DFT results

When RuPtNi2Al2 [P4mm] is calculated with optB86b-vdW (remark: doubtful: it includes the strain energy of another functional's geometry), the enthalpy of formation is -0.42 eV/atom.
When intermetallic Ta₂Re₂W₃ [Cm] is calculated with vdW-DF-cx (remark: doubtful: it includes the strain energy of another functional's geometry), the enthalpy of formation is -0.12 eV/atom.
When HfTi2SiO8 [Cmm2] is calculated with DFT (PBEsol), the enthalpy of formation is -3.06 eV/atom.
We ran DFT (PBEsol) on intermetallic NiPd₇Al₈ [R3] and found that its enthalpy of formation is -0.89 eV/atom.
We ran r2SCAN meta-GGA on AlVO₄ (aluminium orthovanadate) [Cmcm] and found that its enthalpy of formation is -2.88 eV/atom.
We ran r2SCAN+rVV10 on Cd1 Cu2 Se3 Sn1 Te1 [Cm] (remark: doubtful: it includes the strain energy of another functional's geometry) and found that its enthalpy of formation is -0.37 eV/atom.
We ran PET-OMAD-S (machine-learned potential) on NbW [Amm2] and found that its enthalpy of formation is -0.02 eV/atom.
We ran DFT (PBEsol) on intermetallic RhNiCu₂ [I4̄m2] and found that its enthalpy of formation is 0.07 eV/atom.
When hafnium antimonide (Hf₂Sb) [I4/mmm] is calculated with PET-OMat-S (machine-learned potential), the enthalpy of formation is -0.38 eV/atom.
When LaPtPdGa2 [P4/nmm] is calculated with r2SCAN meta-GGA, the enthalpy of formation is -1.00 eV/atom.
When intermetallic Hf₂Sn [I4/mmm] is calculated with vdW-DF-C09 (remark: doubtful: it includes the strain energy of another functional's geometry), the enthalpy of formation is -0.35 eV/atom.
We ran r2SCAN meta-GGA on titanium cobalt silicide (TiCoSi) [P2₁/m] (remark: doubtful: it includes the strain energy of another functional's geometry) and found that its enthalpy of formation is -0.76 eV/atom.
When intermetallic Sr₅Ca₃Ni₄ [P1] is calculated with PET-OMat-S (machine-learned potential), the enthalpy of formation is -0.07 eV/atom.
We ran HSE06 hybrid DFT on B5P2AsSb2 [P1] and found that its enthalpy of formation is -0.04 eV/atom.
When As2 Ga5 P3 [Imm2] is calculated with rSCAN (remark: doubtful: it includes the strain energy of another functional's geometry), the enthalpy of formation is -0.49 eV/atom.
When intermetallic WMo₃Ru₄ [P6̄m2] is calculated with OFR2 (remark: doubtful: it includes the strain energy of another functional's geometry), the enthalpy of formation is 0.09 eV/atom.
We ran r2SCAN meta-GGA on Ge2O3 [R-3] (remark: doubtful: it includes the strain energy of another functional's geometry) and found that its enthalpy of formation is -1.56 eV/atom.
When K1 Na1 Pb4 Rb2 Sb4 [Cm] is calculated with HSE06 hybrid DFT, the enthalpy of formation is -0.33 eV/atom.
We ran rSCAN on Ag1 Cl2 Co1 Cs2 I4 [C2/m] (remark: doubtful: it includes the strain energy of another functional's geometry) and found that its enthalpy of formation is -1.09 eV/atom.
We ran optPBE-vdW on CoPtSe4 [P2/m] and found that its enthalpy of formation is -0.33 eV/atom.
When Hf10NiPd [C2/m] is calculated with DFT (PBEsol), the enthalpy of formation is -0.12 eV/atom.
We ran rev-vdW-DF2 on D024 TiPd₃ (remark: doubtful: it includes the strain energy of another functional's geometry) and found that its enthalpy of formation is -0.66 eV/atom. Experiment gives it a formation enthalpy of -260 kJ/mol.
When Pd2NiSiGe3 [Cm] is calculated with HSE06 hybrid DFT (remark: doubtful: it includes the strain energy of another functional's geometry), the enthalpy of formation is -0.30 eV/atom.
When intermetallic TiCo₃Al₂ [P4/mmm] is calculated with DFT (PBEsol), the enthalpy of formation is -0.57 eV/atom.
We ran r2SCAN meta-GGA on Mn3B4 [Immm] (remark: doubtful) and found that its enthalpy of formation is -0.41 eV/atom. Experiment gives Mn3B4 (Immm) a formation enthalpy of -236.4 kJ/mol (orthorhombic, 298 K).
We ran PET-OMat-S (machine-learned potential) on intermetallic Mg₂YGa₄ [C2/c] and found that its enthalpy of formation is -0.35 eV/atom.
We ran r2SCAN+rVV10 on potassium mercury sulfide (KHgS) [C2/m] (remark: doubtful: it includes the strain energy of another functional's geometry) and found that its enthalpy of formation is -0.81 eV/atom.
We ran r2SCAN meta-GGA on Hg3 Mg2 S4 Se1 [Imm2] and found that its enthalpy of formation is -0.64 eV/atom.
We ran SOGGA11 on niobium chromium boride (NbCrB₈) [C2/m] and found that its enthalpy of formation is -0.17 eV/atom.
We ran r2SCAN meta-GGA on ruthenium nickel silicide (Ru₄NiSi₅) [C2/m] and found that its enthalpy of formation is -0.50 eV/atom.
We ran DFT-LDA on I1 O2 Pb1 Sb1 [Cmcm] (remark: doubtful: it includes the strain energy of another functional's geometry) and found that its enthalpy of formation is -1.46 eV/atom.
We ran PET-OMat-S (machine-learned potential) on titanium chromium phosphide (TiCrP) [P6̄2m] and found that its enthalpy of formation is -0.97 eV/atom.